Computed values

SevenNet-0 (machine-learned potential) run on MgLu2GeO6 (space group No. 146), under biaxial strain of +1.2% in the (0001) plane finished: cell volume per atom = 12 Å3/atom
r²SCAN+SOC run on CaHfPt2Sn (space group No. 119) finished: cell volume per atom = 22 Å3/atom
r²SCAN+D4 run on In3Al2AsSb4 (space group No. 160), under biaxial strain of -0.5% in the (0001) plane finished: cell volume per atom = 31 Å3/atom
PET-OMat-S (machine-learned potential) run on hexagonal InGaO3, under biaxial strain of +0.8% in the (11-20) plane finished: cell volume per atom = 12 Å3/atom [expt.: unstrained InGaO3 (P63/mmc): volume 11.42 Å³/atom (diffraction)]
r²SCAN0 run on CdSe (space group P42/mnm) finished: cell volume per atom = 30 Å3/atom [expt.: CdSe (P63mc): volume 28.05 Å³/atom (diffraction)]
DFT-PBEsol run on ZrTaV2Ge2 (space group No. 99) finished: cell volume per atom = 16 Å3/atom
SOGGA run on RuPt (space group No. 59) finished: cell volume per atom = 14 Å3/atom
PET-OMat-S (machine-learned potential) run on CoNi5Al2 (space group No. 139) finished: cell volume per atom = 11 Å3/atom